Task: estimate the DFT-r2SCAN result for Sc4CoCu [P4/mmm, tetragonal].
Answer: net magnetic moment 0.00 μB/atom

Task: estimate the DFT-r2SCAN result for Ce3Zn11 [Immm, orthorhombic].
Answer: net magnetic moment 0.25 μB/atom

Task: estimate the DFT-r2SCAN result for LiSr2OsO6 [Fm-3m, cubic].
Answer: net magnetic moment 0.10 μB/atom

Task: estimate the r2SCAN+U result for YCrO4 [I41/a].
Answer: net magnetic moment 0.00 μB/atom

Q: What does DFT-r2SCAN give for Y4Rh [I41/amd, tetragonal]?
A: The net magnetic moment is 0.19 μB/atom.

Q: What does r2SCAN+U give for potassium red bronze (KMo3O9)?
A: The net magnetic moment is 0.00 μB/atom.

Q: What does r2SCAN+U give for MgPuF6 [C2/m, monoclinic]?
A: The net magnetic moment is 0.50 μB/atom.

Q: What does DFT-r2SCAN give for inverse Heusler Fe2NiAl?
A: The net magnetic moment is 1.27 μB/atom.
In the lab, it shows a saturation moment per atom of 1.115 μB (inverse Heusler, Hg2CuTi type, SQUID magnetometry).

Q: What does r2SCAN+U give for Na2Ca2NpO6 [C2/m]?
A: The net magnetic moment is 0.09 μB/atom.

Task: estimate the DFT-r2SCAN result for Nb2V4Co3C3 [C2/c].
Answer: net magnetic moment 0.18 μB/atom

Q: What does r2SCAN+rVV10 give for Tl2Mn2InSe6 [C2/m, monoclinic]?
A: The net magnetic moment is 0.64 μB/atom.

Task: estimate the DFT-r2SCAN result for SrAg2MnS4 [I-42m, tetragonal].
Answer: net magnetic moment 0.41 μB/atom

Q: What does DFT-r2SCAN give for tau-MnAl?
A: The net magnetic moment is 0.00 μB/atom.

Task: estimate the r2SCAN+U+rVV10 result for KAgCrBr6 [P312].
Answer: net magnetic moment 0.22 μB/atom

Q: What does r2SCAN+rVV10 give for Pu2IBr3 [C2/m, monoclinic]?
A: The net magnetic moment is 0.00 μB/atom.

Task: estimate the r2SCAN+U result for Ce2U3O10 [P-1].
Answer: net magnetic moment 0.40 μB/atom

Q: What does DFT-r2SCAN give for Cs2LaCu3F12 [R-3m, rhombohedral]?
A: The net magnetic moment is 0.22 μB/atom.

Q: What does r2SCAN+U give for Fr3Ni2F7 [I4/mmm]?
A: The net magnetic moment is 0.00 μB/atom.

Q: What does DFT-r2SCAN give for Ni14SiP [P4/mmm, tetragonal]?
A: The net magnetic moment is 0.46 μB/atom.

Q: What does DFT-r2SCAN give for CoNiIr [Cmcm, orthorhombic]?
A: The net magnetic moment is 1.14 μB/atom.

Q: What does DFT-r2SCAN give for Ti2CoNiPt2Al2 [P-4m2]?
A: The net magnetic moment is 0.00 μB/atom.

Q: What does DFT-r2SCAN give for BiMn2Se4 [Cmcm, orthorhombic]?
A: The net magnetic moment is 1.29 μB/atom.

Q: What does DFT-r2SCAN give for HfVSn [P4/nmm, tetragonal]?
A: The net magnetic moment is 0.00 μB/atom.

Task: estimate the DFT-r2SCAN result for V6Zn [R-3, rhombohedral].
Answer: net magnetic moment 0.00 μB/atom

Q: What does DFT-r2SCAN give for Ag2NiCr2Se6 [C2/m]?
A: The net magnetic moment is 0.00 μB/atom.

Task: estimate the DFT-r2SCAN result for Na3LiU3S8 [R-3m].
Answer: net magnetic moment 0.40 μB/atom

Task: estimate the DFT-r2SCAN result for FeRh5Pt2 [I4/mmm, tetragonal].
Answer: net magnetic moment 0.00 μB/atom

Task: estimate the DFT-r2SCAN result for CoPt12Sn3 [P4/mmm, tetragonal].
Answer: net magnetic moment 0.00 μB/atom

Task: estimate the DFT-r2SCAN result for NiRh2Ir [I4/mmm].
Answer: net magnetic moment 0.00 μB/atom

Q: What does DFT-r2SCAN give for MgMnSc4S8 [R3m, rhombohedral]?
A: The net magnetic moment is 0.00 μB/atom.

Q: What does DFT-r2SCAN give for HfFeGe [I4/mmm, tetragonal]?
A: The net magnetic moment is 0.86 μB/atom.

Q: What does DFT-r2SCAN give for NaCoNp2O8 [Cmmm, orthorhombic]?
A: The net magnetic moment is 0.50 μB/atom.